{"compound": "Ti6AuGa", "space_group": "Pm-3", "method": "r²SCAN+rVV10", "mean atomic volume [Å^3/atom]": 16}
{"compound": "Bi2CdO4", "space_group": "I41/amd", "method": "r2SCAN meta-GGA", "ΔH_f [eV/atom]": -1.3}
{"compound": "YMgFe4", "space_group": "F-43m", "method": "r2SCAN meta-GGA", "crystallographic density D_x [g/cm³]": 5.95, "decomposition energy ΔE_d (compound minus competing phases) [meV/atom]": 108, "atomisation energy per atom [eV/atom]": 4.01, "DOS at E_F [per eV per atom]": 0.57}
{"compound": "TaAsO4", "space_group": "Pnna", "method": "HSE06 hybrid DFT", "HSE06 minimum same-k energy spacing from the lowest conduction band to the next near the conduction band minimum (up to 5 eV) [eV]": 0.00}
{"compound": "Au31GaS16", "space_group": "R-3m", "system": "spin polarization neglected", "method": "B3LYP", "calculated band gap E_g [eV]": 2.7}
{"compound": "Ni5Al6 (01-12)", "space_group": "P-3m1", "system": "spin polarization neglected", "method": "r2SCAN meta-GGA", "γ_surf [J/m2]": 1.9}
{"compound": "Ag24OS7F8 (10-11)", "space_group": "R3", "method": "r2SCAN meta-GGA", "γ_surf [J/m2]": 0.3}
{"compound": "Zr3PdGa3", "space_group": "Cmcm", "method": "r2SCAN meta-GGA", "average surface energy γ_avg of the Wulff particle [J/m2]": 1.724, "Wulff area fraction of the main facet family [%]": 18, "flatness of the crystal's equilibrium form": 1.01, "elongation of the Wulff polyhedron": 1.06, "sphericity (Wulff construction)": 0.96, "formation energy of a 5 nm nanoparticle [eV/atom]": -0.447}
{"compound": "chalcopyrite zinc silicon arsenide", "space_group": "I-42d", "method": "HSE06 hybrid DFT", "calculated lowest direct bandgap [eV]": 1.75, "calculated E_g^SOC [eV]": 1.68, "experiment": "smallest direct gap = 2.13 eV (300 K, A transition, electroreflectance), band gap = 1.7 eV (chalcopyrite, 300 K, direct)"}
{"compound": "YHfSn", "space_group": "P4/nmm", "method": "r²SCAN, for its lowest face", "surface energy γ [J/m2]": 0.74, "Φ [eV]": 2.97}
{"compound": "LuAsSe", "space_group": "Pnma", "method": "r²SCAN+rVV10", "magnetic moment per atom [μB per atom]": 0.0}
{"compound": "LaGaOS2", "space_group": "Pbcm", "method": "r²SCAN+rVV10", "calculated band gap E_g [eV]": 2.3, "experiment": "band gap = 3.0 eV (diffuse reflectance)"}
{"compound": "Bi3ScO6", "space_group": "R-3", "method": "r²SCANh", "calculated band gap E_g [eV]": 3.5}
{"compound": "cubic Laves phase YIr2", "method": "r²SCAN+rVV10", "magnetic moment per atom [μB per atom]": 0.0}
{"compound": "vanadium monosulfide (VS)", "space_group": "P63/mmc", "method": "HSE06 hybrid DFT", "calculated lowest direct bandgap [eV]": 2.76}
{"compound": "Ba8Ca7La8Bi8CdO48", "space_group": "C2/m", "method": "r²SCANh", "magnetic moment per atom [μB per atom]": 0.0}
{"compound": "Fe8Al (110)", "space_group": "I4/mmm", "method": "r2SCAN meta-GGA", "F adsorption energy (r2SCAN) [eV]": -1.438}
{"compound": "LaAuSb", "space_group": "P63/mmc", "method": "r2SCAN meta-GGA", "crystallographic density D_x [g/cm³]": 9.34, "decomposition energy ΔE_d (compound minus competing phases) [meV/atom]": 3, "atomisation energy per atom [eV/atom]": 4.42, "DOS at E_F [per eV per atom]": 0.04}
{"compound": "Ta8Ir (110)", "space_group": "I4/mmm", "method": "r2SCAN meta-GGA", "γ_surf [J/m2]": 2.6}
{"compound": "Cu2HgSiTe3Se (221)", "space_group": "Cm", "method": "r²SCAN+rVV10", "remark": "about 0.4 eV less on a face of like energy; a learned potential puts a cut that couldn't be used 0.07 J/m² lower", "electron affinity at the semilocal level [eV]": 4.75, "ionisation potential from a semi-local functional [eV]": 4.90}
{"compound": "Lu7ScTa8O32", "space_group": "C2", "method": "r²SCANh", "calculated band gap E_g [eV]": 5.7}
{"compound": "indium gallium zinc oxide (ZnInGaO4)", "space_group": "R3m", "system": "substitutional Mg on the Ga site", "method": "the study of a defect (r²SCAN, against HSE06's band edges, with one trapped carrier's self-interaction removed)", "defect formation energy at mid-gap under the most favorable growth conditions [eV]": 0.71}
{"compound": "Al3BC3", "space_group": "P63/mmc", "method": "r²SCAN+rVV10", "mean atomic volume [Å^3/atom]": 11}
{"compound": "gallium phosphide (GaP)", "system": "start: r²SCAN", "method": "G0W0 from r²SCAN", "smallest direct quasiparticle gap from G0W0 on top of r2SCAN [eV]": 2.87, "ΔE_g (direct minus fundamental, G0W0 from r²SCAN) [eV]": 0.46, "experiment": "smallest direct gap = 2.89 eV (zincblende, 0 K)"}